Simulation summary

With r²SCAN, we obtain for intermetallic Li3Au2In3 (R3m) a formation energy from the elements of -0.5 eV per atom.

With r2SCAN+rVV10, we obtain for ordered BeSn0.5Si0.5P2 (I-4) a formation energy from the elements of -0.4 eV per atom.

Calculations on AgBiO3 (R-3) with r²SCAN yield a formation energy from the elements of -0.7 eV per atom.

With r²SCAN, we obtain for intermetallic KAg2In3 (P6/mmm) a formation energy from the elements of -0.1 eV per atom.

With r²SCAN, we obtain for Ga7Te10 (R32) a formation energy from the elements of -0.4 eV per atom. As measured, Ga7Te10 (R32) has a formation enthalpy of -958 kJ/mol, or -0.584 eV per atom (relying on a tabulated enthalpy of Ga₂Te₃, at 298 K, by the electromotive force method).

With r²SCAN, we obtain for NdVO4 (I41/amd) a formation energy from the elements of -3.3 eV per atom.

With optB86b-vdW, we obtain for As2STe2 (R-3m) a formation energy from the elements of -0.1 eV per atom.

With r²SCAN, we obtain for GeSc4Te3 (Cmmm) a formation energy from the elements of -1.3 eV per atom.

Calculations on ordered Ta0.5Nb0.5O2 (P21) with HSEsol yield a formation energy from the elements of -2.8 eV per atom.

With r2SCAN+rVV10, we obtain for Cu3SnS4 (copper tin sulfide) (I-42m) a formation energy from the elements of -0.4 eV per atom.

Calculations on intermetallic ZrPd3 (Pm-3m) with r²SCAN yield a formation energy from the elements of -0.8 eV per atom. Measurements on ZrPd3 (P63/mmc) find a formation enthalpy of -338 kJ/mol, or -0.875 eV per atom.

Calculations on intermetallic Sr2PdZn (R3m) with r²SCAN yield a formation energy from the elements of -0.5 eV per atom.

Calculations on BaMoO6Si (Fddd) with HSE06 yield a formation energy from the elements of -2.6 eV per atom.

Calculations on SmPtAs (samarium platinum arsenide) (P63/mmc) with r²SCAN yield a formation energy from the elements of -1.4 eV per atom.

With r²SCAN, we obtain for NiRuCuSi (nickel ruthenium copper silicide) (F-43m) a formation energy from the elements of -0.3 eV per atom.

With r²SCAN, we obtain for Fe14CoGa (Cmmm) a formation energy from the elements of -0.1 eV per atom.

Calculations on RbBiClF3 (Pbca) with r²SCAN yield a formation energy from the elements of -2.5 eV per atom.

With r2SCAN+rVV10, we obtain for BS4Tb5 (I4/m) a formation energy from the elements of -2.0 eV per atom.

With r2SCAN+rVV10, we obtain for Ba2ZrN2 (barium zirconium nitride) (P-3m1) a formation energy from the elements of -1.1 eV per atom.

With r2SCAN0, we obtain for Bi2TiO5 (Cmc21) a formation energy from the elements of -2.0 eV per atom.

With r2SCAN+rVV10, we obtain for intermetallic CaScBi (P4/nmm) a formation energy from the elements of -0.8 eV per atom.

With r2SCAN+rVV10, we obtain for CsI3 (cesium iodide) (Pnma) a formation energy from the elements of -1.0 eV per atom. Experiment gives CsI3 (Pnma) a formation enthalpy of -361.9 kJ/mol (298.15 K, National Bureau of Standards evaluation of measurements).

With r2SCAN+U, we obtain for MgRu2O6 (magnesium ruthenium oxide) (P42/mnm) a formation energy from the elements of -1.4 eV per atom.

Calculations on GdCuSb2 (gadolinium copper antimonide) (P4/nmm) with r2SCAN+rVV10 yield a formation energy from the elements of -0.7 eV per atom.